Calculated properties

beta-nickel monoaluminide / r2SCAN+D3 / C33: 243 GPa / C44: 143 GPa / C66: 143 GPa [experiment: C44 = 116.8 GPa (single crystal)]
Li3N (space group P6/mmm), on the r2SCAN structure / LC-ωPBE / theoretical direct band gap: 6.93 eV
Cs2W3O9(TeO3) (space group P6_3, no. 173) / rev-vdW-DF2, Reuss's bound, as under hydrostatic pressure / bulk modulus B: 48 GPa
CdSb (space group Pbca) / revPBE+D3 / bulk modulus B: 49 GPa
calcium zinc oxysulfide (space group P6_3mc, no. 186), with r2SCAN cell and atomic positions / LC-ωPBE / theoretical direct band gap: 9.03 eV [experiment: band gap = 3.7 eV (hexagonal)]
SrIn2As2 (space group P6_3/mmc, no. 194) / rev-vdW-DF2 / shear modulus (isotropic average): 28.8 GPa / tensile modulus (isotropic): 71.6 GPa / Poisson coefficient ν in the isotropic approximation: 0.241 / C11: 86.6 GPa / C12: 25.2 GPa / C13: 26.6 GPa
BiO(IO3) (space group Pca21), on the r2SCAN+rVV10 structure / PBEsol-1/2 / theoretical direct band gap: 3.88 eV
sodium aluminum hexafluoride (space group P2_1/c, no. 14) / r2SCANh / theoretical direct band gap: 9.17 eV
sillenite-type Bi12TiO20 / LDA / shear modulus (isotropic average): 36.6 GPa / tensile modulus (isotropic): 93.3 GPa / Poisson coefficient ν in the isotropic approximation: 0.274 / C11: 140 GPa / C12: 32.9 GPa / C13: 32.9 GPa [experiment: C11 = 125 GPa (295 K), C12 = 26 GPa (295 K, piezoelectric resonance)]
rock-salt LiBr (space group Fm-3m) / PBEsol / ωTO(Γ): 179 cm^-1 [experiment: zone-centre TO phonon = 170.9 cm⁻¹ (300 K)]
Mn3B4 (space group Immm, no. 71) / r2SCAN+rVV10 / heat of formation: -0.42 eV atom⁻¹ [experiment: formation enthalpy = -236.4 kJ/mol (orthorhombic, 298 K)]
SnGeS3 (space group P2_1/c, no. 14) / optB86b-vdW / theoretical direct band gap: 1.55 eV [experiment: band gap = 2.23 eV]
scheelite-type strontium molybdate(VI) (space group I4_1/a, no. 88) / HSEsol (remark: without LO-TO splitting) / highest optical phonon frequency at Γ: 943 cm^-1 [experiment: highest zone-centre phonon = 887 cm⁻¹ (powder, Raman)]
1T-vanadium(IV) selenide / revPBE+D3 / bulk modulus B: 58 GPa [experiment: bulk modulus = 46.5 GPa (1T trigonal, 300 K, high-pressure powder x-ray diffraction)]
CsCl-type CsBr (space group Pm-3m) / r2SCANh / mean atomic volume: 40.3 Å^3/atom
B2 YRh (space group Pm-3m) / LDA / heat of formation: -0.83 eV atom⁻¹ [experiment: formation enthalpy = -152 kJ/mol (298 K, high temperature calorimetry)]
BaMn2Sb2 (space group I4/mmm, no. 139) / vdW-DF3-opt2 / heat of formation: -0.40 eV atom⁻¹
Ti2InC (space group P6_3/mmc, no. 194) / optB88-vdW / C33: 246 GPa / C44: 84.6 GPa / C66: 107 GPa
kieserite-type FeSO4·H2O / r2SCAN+D3 (remark: D3 may have made this false) / shear modulus (isotropic average): 25.5 GPa / tensile modulus (isotropic): 66.4 GPa / Poisson coefficient ν in the isotropic approximation: 0.300 / C11: 131 GPa / C12: 62.0 GPa / C13: 37.2 GPa
Er-211 (space group Pnma, no. 62) / HSE06+D3 (remark: in its own antiferromagnetic order; 4f moments left out) / net magnetic moment μ: 0.00 μ_B/atom
GaV4S8 (space group F-43m, no. 216) / vdW-DF3-opt2 / mean atomic volume: 16.9 Å^3/atom [experiment: volume = 17.34 Å³/atom (diffraction)]
BaIn2O4 (space group P2_1/c, no. 14) / r2SCAN+D4 / heat of formation: -2.20 eV atom⁻¹
Ni2MnGa (space group Fm-3m, no. 225) / revPBE / heat of formation: -0.29 eV atom⁻¹ [experiment: formation enthalpy = -119 kJ/mol (give or take 0.04, by high-temperature direct reaction calorimetry)]
tetraberyllium boride (space group P4/nmm, no. 129) / PET-MAD, Reuss's bound at 300 K, on a structure that the potential relaxed and DFT didn't / bulk modulus B: 117 GPa [experiment: bulk modulus = 123 GPa (298 K, adiabatic)]
orthorhombic LaGaO3 (space group Pnma) / optB86b-vdW / mean atomic volume: 12.0 Å^3/atom [experiment: volume = 11.78 Å³/atom (diffraction)]
tetragonal iron hemiboride (space group I4/mcm, no. 140) / PBE+D3 / net magnetic moment μ: 1.16 μ_B/atom [experiment: saturation moment per atom = 1.27 μB (0 K, absolute saturation)]
rhombohedral tetraboron carbide (space group R-3m, no. 166) / rVV10 / heat of formation: -0.05 eV atom⁻¹ [experiment: formation enthalpy = -71.1 kJ/mol (298.15 K)]
L12 LaPd3 / optB86b-vdW / length of lattice vector a: 4.188 angstrom [experiment: a = 4.234 Å (diffraction)]
B1 caesium fluoride / LAK / mean atomic volume: 27.1 Å^3/atom [experiment: volume = 27.11 Å³/atom (diffraction)]
bismuthinite (bismuth sulphide) (space group Pnma, no. 62) / revPBE (remark: it relaxed far from the starting structure; the highest polar mode's) / ωTO(Γ): 295 cm^-1
hexagonal magnesium diboride / r2SCAN0 / shear modulus (isotropic average): 133 GPa / tensile modulus (isotropic): 310 GPa / Poisson coefficient ν in the isotropic approximation: 0.167 / C11: 449 GPa / C12: 61.1 GPa / C13: 25.6 GPa [experiment: shear modulus = 115.6 GPa (polycrystal, 295 K, resonant ultrasound spectroscopy), Young's modulus = 273.5 GPa (ceramic, resonant ultrasound spectroscopy), Poisson's ratio = 0.181 (ceramic, resonant ultrasound spectroscopy)]
magnesium gallium sulfide (space group C2/c, no. 15) / r2SCAN+D3 (remark: of the electrons alone, at long wavelengths) / n: 2.28 / Δn: 0.0654